DFT (LDA) gives Na2SeSiZn2 (space group P4mm) (remark: doubtful: the gap is so narrow that the bands may be inverted) a hole mass (harmonic mean over directions) of 0.211 m_e.
DFT (LDA) gives N3W4 (space group I4/mmm) a density of states within about 0.2 eV of the Fermi level of 0.683 states/eV per atom.
DFT-r2SCAN gives Ba2GaVO6 (space group Fm-3m) a largest spin moment on one atom of 0.000 μB.
r²SCAN+rVV10 predicts that marcasite-type ruthenium diphosphide (space group Pnnm) has a volume of 14 Å³/atom. As measured, it has a volume of 14.42 Å³/atom (diffraction).
MACE-MPA-0 (machine-learned potential) gives HfO6Pb2Sn (space group R3m) a formation energy of -2.1 eV/atom.
MACE-MPA-0 (machine-learned potential) predicts that a sheet of phosphorus (P) (remark: doubtful: it relaxed to a cell whose proportions differ from the given one's by over 8%) has a mean in-plane Young's modulus of the sheet of 55.12 N/m.
MACE-MPA-0 (machine-learned potential) gives Cd4GeS3Te2 (space group I4mm) a volume of 25 Å³/atom.
DFT-PBEsol gives B11 AgTi (uniaxial strain ε = -0.75% along [100]) a lattice constant c of 8.069 Å, a density of 7.828 g/cm³, a mean distance to the nearest neighbour of 2.807 Å, a shortest distance from Ti to its first shell of neighbours of 2.763 Å, a longest distance from Ti to its first shell of neighbours of 2.894 Å and a mean transverse strain of 0.206 %. In experiments on unstrained AgTi (γCuTi type (B11), P4/nmm), c = 8.12 Å.